According to SevenNet-0 (machine-learned potential), a neutral tin-on-silicon antisite defect (SnSi) (site 4 of 4) in ordered Sn0.2Si0.8C (P3m1) (vs. pure elements, 30 atoms/cell) has an E_f of 2.46 eV.
According to HSE03, a 2D sheet of W2MoS4Se2 has an E_vac − E_CBM of 3.94 eV.
At the r²SCAN level, bromine on the oxygen site (BrO) (site 1 of 4) in ordered YTa0.5Nb0.5O4 (C2) (site fraction 1/16) shows a total spin magnetic moment of the cell of 1 μ_B.
According to r²SCAN, a neutral titanium-site vacancy (VTi) (site 2 of 4) in ordered Hf0.125Ti0.875Si (Fmmm) (vs. pure elements, 32 atoms/cell) (remark: doubtful) has an E_f of 1.28 eV.
According to GGA-PBEsol, Ta2RuCo (P4/mmm) (remark: not the ground state) has an elastic stiffness c13 of 205.2 GPa, an elastic stiffness c33 of 240.5 GPa, an elastic stiffness c44 of 59.41 GPa and a maximum spin magnetic moment on a single atom of 1.044 μ_B.
According to GGA-PBE, a (110)-oriented surface of ordered NiGe0.5Si0.5 (Pmm2) (4.6 Å thick layer) has a nearest-neighbor distance averaged over all atoms of 2.350 Å, a film thickness t from the outermost nuclear positions of 2.662 Å and a shortest interatomic distance of 2.317 Å.
At the SevenNet-l3i5 (machine-learned potential) level, a neutral yttrium-site vacancy (VY) in NaYS2 (R-3m) (vs. pure elements, 28 atoms/cell) shows an E_f of 8.97 eV.
According to r²SCAN, GaAl2P2As (Imm2) has an a-axis length of 3.919 Å, a lattice parameter b of 3.919 Å, a unit-cell parameter c of 16.58 Å, a calculated density of 3.397 g cm⁻³, a nearest-neighbor distance averaged over all atoms of 2.389 Å and a shortest interatomic distance of 2.377 Å.
According to GGA-PBE, the (001) surface of Ta2NbGe6 (C222) (20.4 Å film) has a workfunction of 4.37 eV.
According to EAM (force field), Fe3Co (Immm) (remark: without LO-TO splitting) has an ω_max(Γ) of 319 cm-1.
According to PBE+U, a (001)-oriented surface of MnWO4 (P2/c) (7.5 Å thick layer) has a total magnetic moment per atom of 0.83 Bohr magnetons per atom.
According to DFT-LDA, Ba2SrCo3O6 (C2) (remark: doubtful) has a DOS within ~0.4 eV of E_F of 0.658 states/eV per atom and a spin polarization near E_F of -59.72 %.
At the GGA-PBE level, a neutral Li vacancy in LiPt6Pd (P4/mmm) (32-atom cell) shows an average displacement of first-nearest-neighbor atoms away from the defect site of -0.025 Å and a displacement d_max of the most displaced host atom of 0.026 Å.
According to DFT-LDA, a 2D sheet of PtTe (R-3m) (number of layers: 3) has a DOS within ~0.2 eV of E_F of 0.486 states/eV per atom.
According to r²SCAN, ordered Zr0.5Ti0.5N (P4/mmm) has a DOS within ~0.4 eV of E_F of 0.403 states/eV per atom.
At the DFT-LDA level, CuAu-ordered InGaSb2 (P-4m2) shows an excess enthalpy over a mechanical mixture of F-43m InSb and F-43m GaSb of 14.78 meV atom⁻¹.
According to DFT-LDA, Rb2BiSbAl2O7 (P3m1) has a m_h* (harmonic average over directions) of 1.706 m₀.
According to MACE-MPA-0 (machine-learned potential), Rb3Ge3BrCl2I6 (Cm) has a maximum phonon frequency at Γ (simulation cell) of 289.7 cm-1.
According to GGA-PBE, a neutral nickel-on-cobalt antisite defect (NiCo) in CoNiCu4 (R-3m) (cell size N_atoms = 24) has a DOS within ~0.4 eV of E_F of 0.985 states/eV per atom, a spin polarization near E_F of -35.65 %, a total spin magnetic moment of the cell of 5.431 μ_B and a maximum spin magnetic moment on a single atom of 1.637 μ_B.
According to DFT-LDA, a (11-20)-oriented surface of Ga2GeTe (R3m) (4.2 Å thick layer) has an E_vac − E_CBM of 4.13 eV.
According to MACE-MPA-0+D3(BJ) (machine-learned potential), a sheet of CdGeI4 (Pm) (2 layers) has a cleaving energy of 0.21 J m⁻².
According to GGA-PBEsol, ZnSiN2 (P3m1) (remark: doubtful) has a static dielectric constant κ of 10.6.
According to r²SCAN, antifluorite Rb2Se (Fm-3m) has a cell volume per atom of 43.5 Å3/atom. Experimentally, it has a volume of 42.97 Å³/atom (diffraction).
At the HSE06@PBE level, Ag3AsS4 (Pmn21) shows a computed band gap of 1.32 eV.